First-principles data

lutetium indium tantalum oxide (LuInTa2O8) (Cm) | SCAN+rVV10 | mh* (harmonic average over directions): 4.245 m0
tantalum niobium nitride (Ta5NbN10) (Amm2) | r²SCAN | mean bond length at the Nb site for 6-fold coordination: 2.086 Å
HfIr (P4/mmm) | optB88-vdW | density of states within about 0.2 eV of the Fermi energy: 0.791 states/eV per atom | mean Fermi speed: 4.854 10⁵ m/s
palladium cobaltate delafossite | r²SCAN (remark: doubtful: two programs disagree under PBEsol) | c-axis Drude plasma frequency: 0.264 eV | c-axis resistivity–mean free path product: 4689 10⁻¹⁶ Ω m²; vs observed: plasma energy 0.285 eV (along c, at room temperature, from a fit to reflectance spectra, on a single crystal)
GaCdAsS (R3m), +2% biaxial strain in the (0001) plane, other dimensions held | LDA | calculated bandgap: 0.36 eV
AuO2F6 (P-1), at 1 GPa | rev-vdW-DF2 | largest local magnetic moment (spin contribution): 0.427 Bohr magnetons
indium bismuth telluride (InBiTe2) (R-3m) | TPSS | V/N: 33.9 Å3/atom
indium gallium selenide (In3GaSe4) (R3m), +3% biaxial strain in the (0001) plane | HSE06+D3(BJ) | calculated direct band gap: 0.489 eV | strain-induced change in total energy: 13.52 meV per atom | mean in-plane normal stress in the tension-positive convention: 2.565 GPa
intermetallic FeCu2Ga4 (I4/mmm), -2% biaxial strain in the (100) plane | PBEsol | density of states within about 0.2 eV of the Fermi energy: 0.479 states/eV per atom | strain-induced change in total energy: 9.168 meV per atom | mean in-plane normal stress in the tension-positive convention: -5.536 GPa
D019 GaFe3, -0.8% uniaxial strain along [0001] | r²SCAN | magnetization M: 1.85 μB per atom
lead germanide (Pb3Ge5) (R3m) | PBEsol | V/N: 27.8 Å3/atom
Na2CaMgAs2 (P-4m2) | BLYP | min. optical phonon freq. at Γ (imag. as negative): -45.43 cm-1
Ti4C2PSe (P-6m2) | MACE-MPA-0 (machine-learned potential) | V/N: 13.0 Å3/atom
Bi2STeI2 (P3m1) | optPBE-vdW | electron band mass: 1.06 m0
Ga3In3As2P4 (Pmm2) | PET-OMAD-S (machine-learned potential) | shear modulus (VRH average): 33.01 GPa | E_Hill: 84.95 GPa | polycrystalline Poisson's ratio ν (Hill average): 0.287 | Vickers hardness HV from an empirical formula: 4.984 GPa | polycrystalline longitudinal sound velocity: 4.766 km s⁻¹ | polycrystalline shear wave velocity: 2.606 km s⁻¹
indium sulfide (R-3c), -3% biaxial strain in the (11-20) plane | HSE06 | calculated direct band gap: 1.812 eV | strain-induced change in total energy: 15.64 meV per atom | mean in-plane normal stress in the tension-positive convention: -3.875 GPa; vs observed: unstrained In2S3 (β, I41/amd): smallest direct gap 2.03 eV (300 K, optical)
Ga2Al2TeSe2S (Pm) | MS2 (remark: doubtful: it includes the strain energy of another functional's geometry) | enthalpy of formation: -0.67 eV per atom
Zn4MgSeTe4 (Imm2), -1.2% uniaxial strain along [001] | HSE06 | calculated bandgap: 2.29 eV
Ga5P4Sb (Imm2) | PBEsol (remark: doubtful) | ε∞ (isotropic average): 12.17 | isotropically averaged refractive index n(λ → ∞): 3.489
intermetallic PtCu4 (I4/m) | PET-OMat-S (machine-learned potential) | min. optical phonon freq. at Γ (imag. as negative): 127.3 cm-1
calcium zinc mercury arsenide (Ca4ZnHg3As4) (P1) | HSE06 | enthalpy of mixing ΔH_mix from the C2/m end members CaZnAs and CaHgAs: -10.31 meV per atom
Pb4SSe2Te (P4mm) | LDA | V/N: 28.0 Å3/atom
Ti2CGe MAX phase, +1.5% biaxial strain in the (10-10) plane | HSE03 | V/N: 13.4 Å3/atom
K2Ca2BiAs (P4mm), +0.75% biaxial strain in the (001) plane | PBEsol | V/N: 36.3 Å3/atom
Ni2CoIn3 (Cmmm) | r²SCAN | enthalpy of formation: -0.09 eV per atom
barium calcium selenide (Ba2CaSe3) (P-3m1) | HSE06 | calculated bandgap: 2.78 eV
thallium barium tin telluride (Tl2BaSn2Te4) (C2/m), +3% uniaxial strain along [010], other dimensions held | r²SCAN (remark: doubtful) | ε∞ (isotropic average): 11.71 | isotropically averaged refractive index n(λ → ∞): 3.422
InZnAsSe (R3m), +1% biaxial strain in the (0001) plane, other dimensions held | MACE-MPA-0 (machine-learned potential) | strain-induced change in total energy: 2.070 meV per atom | mean in-plane normal stress in the tension-positive convention: 1.208 GPa
AlGaB2Sb4 (Pmm2), +3% biaxial strain in the (001) plane | LDA | V/N: 23.3 Å3/atom
intermetallic NiInBi (P63mc) | r²SCAN (remark: without LO-TO splitting) | maximum zone-center phonon frequency (no LO-TO splitting): 185 cm-1
calcium aluminum niobium oxide (Ca2AlNbO6) (I4/m), on the lattice of Sr2AlNbO6 | Hartree-Fock | min. optical phonon freq. at Γ (imag. as negative): -97.61 cm-1
boron tribromide (P63/m) | PET-OMAD-S+D3(BJ) (machine-learned potential) | V/N: 27.5 Å3/atom; vs observed: volume 30.65 Å³/atom (diffraction)